DFT results

## Ge2Sc2Te5 [P-3m1, trigonal]
PBEsol0 results
computed minimum direct energy gap: 1.703 eV

## Ba2BiTaO6 [R-3], +3% biaxial strain in the (10-10) plane
PBE results
computed minimum direct energy gap: 2.418 eV
experiment: Ba2BiTaO6 (R-3): band gap = 3.2 eV (film, 40 nm, optical absorption)

## CdI2 [P42/nmc], on the lattice of HgI2
LDA results
computed minimum direct energy gap: 1.810 eV
experiment: CdI2 (P63mc): smallest direct gap = 3.8 eV (at an unstated temperature, by optical reflectivity, on a single crystal)

## hexagonal diamond Si [P6_3/mmc, hexagonal]
HSE06 results
computed minimum direct energy gap: 1.810 eV
experiment: Si (phase not stated): smallest direct gap = 3.4 eV (4 K)

## CdPbSSe [P6_3mc, hexagonal]
HSE06@PBE results
computed minimum direct energy gap: 1.904 eV

## Al3B2N6Sc [P3m1, trigonal], at p = 16 GPa
LDA results
computed minimum direct energy gap: 2.967 eV

## GeSi3O8 [P2/m], +2% biaxial strain in the (001) plane, other dimensions held
LDA results
computed minimum direct energy gap: 2.675 eV

## Cd3SeTe2 [P3m1, trigonal], -3.6% [0001] uniaxial strain, lateral dimensions fixed
HSE06@PBE results
computed minimum direct energy gap: 1.179 eV

## cubic perovskite CsF3Mg, +2.4% biaxial (001) strain at constant perpendicular cell length
GW (G0W0@PBE) results
computed minimum direct energy gap: 10.15 eV

## AlGaInN3 [Cm, monoclinic]
LDA results
computed minimum direct energy gap: 1.427 eV

## GeHfO6Zr [P3m1, trigonal]
PBE results
computed minimum direct energy gap: 2.236 eV

## Cd2PbSSe2 [P-3m1, trigonal], +2.4% (0001) biaxial strain
PBE0@PBE results
computed minimum direct energy gap: 1.867 eV

## Pd3P2S8 [P-3m1], -3% uniaxial strain along [1-100]
HSE06@PBE results
computed minimum direct energy gap: 2.688 eV

## MgO2Zn [P3m1, trigonal], +3% (0001) biaxial strain
PBE0@PBE results
computed minimum direct energy gap: 4.244 eV
experiment: MgO2Zn (alloy, P63mc): band gap = 4.5 eV (film)

## Ge2SiSn [Cm, monoclinic]
PBE results
remark: doubtful: the gap is so narrow that the bands may be crossed or inverted
computed minimum direct energy gap: 0.024 eV

## AgHf2LaO6 [P4/mmm, tetragonal], at p = 8 GPa
HSE06@PBE results
computed minimum direct energy gap: 3.217 eV